DFT results

Task: estimate the PBEsol result for GaIn₂AsSb₂ (space group Imm2, No. 44) (remark: without LO-TO splitting).
Answer: highest-frequency Γ mode without LO–TO splitting 156 1/cm

Q: What does LDA give for the V_{O}⁰ defect in SnSiO₄ (space group I4₁/amd, No. 141) (pure-element reservoirs, 36-atom supercell)?
A: The E_f is 4.9 eV.

Task: estimate the MACE-MPA-0 (machine-learned potential) result for hafnium platinum silicide (HfPtSi₂) (space group Pmc2₁, No. 26) (remark: doubtful: it relaxed to a cell whose proportions differ from the given one's by over 8%).
Answer: heat of formation -0.5 eV per atom

Q: What does PBE+D3(BJ) give for the P_{Te} defect in W₂Se₃Te (space group P3m1, No. 156) (1 in every 4 substituted)?
A: The substitutional energy is 0.2 eV.

Q: What does MS2 give for Hg₃Cd₃S₃Te₂Se (space group P31m, No. 157)?
A: The calculated energy band gap is 0.0 eV.

Q: What does r2SCAN give for the (112̄0) face of hafnium zirconium nitride (HfZrN₂) (space group P6̄m2, No. 187) (4.7 Å thick layer)?
A: The DOS within ~0.2 eV of EF is 0.635 states/eV per atom.

Q: What does PBE give for a beta-yttrium pyrosilicate(110) slab (space group C2/m, No. 12) (5.4 Å thick layer) (remark: doubtful: it includes the strain energy of another functional's geometry)?
A: The surface formation energy is 1.0 J m-2.

Q: What does PBE give for the (100) face of titanium ruthenium oxide (TiRuO₄) (space group Cmmm, No. 65) (12.9 Å thick layer) (remark: doubtful: it includes the strain energy of another functional's geometry)?
A: The surface formation energy is 0.9 J m-2.

Q: What does PBE give for an AlGa₂NP₂(100) slab (space group Imm2, No. 44) (3.6 Å thick layer)?
A: The mean distance to the closest neighbouring atom is 2.087 Å, the slab thickness d between the centres of the outermost atoms is 4.359 Å and the closest atom–atom distance is 1.805 Å.

Q: What does PET-OMat-S (machine-learned potential) give for the V_{S}⁰ defect (next to 1 Mg and 3 Zn) in Zn₂Mg₂S₃Se (space group P3m1, No. 156) (pure-element reservoirs, 32-atom supercell)?
A: The E_f is 3.7 eV.

Task: estimate the HSE06@PBE result for the (110) face of CsI (cesium iodide) (space group Fm3̄m, No. 225) (13.9 Å thick layer).
Answer: calculated smallest valence-to-conduction band gap at the same k-point 4.290 eV
Measurements on bulk CsI (Pm-3m) find a band gap of 6.14 eV (9 K, three-photon spectroscopy).

Q: What does PBEsol give for a sheet of NbHfSe2Te2 (space group P2/m) (1 layer)?
A: The calculated energy band gap is 0.0 eV.

Q: What does LDA give for a neutral Ti interstitial in TiAg (space group P4/nmm) (32-atom cell)?
A: The maximum change in position of a host atom is 0.563 Å.

Q: What does PBE give for a cubic boron nitride(110) slab (6.4 Å thick layer)?
A: The surface formation energy is 2.8 J m-2.

Task: estimate the PBE result for the (11-20) surface of WMo6 (space group R-3) (17.6 Å film).
Answer: DOS within ~0.2 eV of EF 0.673 states/eV per atom

Task: estimate the PBE result for ScLa₃Ge₄Si₄ (space group C222, No. 21).
Answer: volume per atom 22 Å3/atom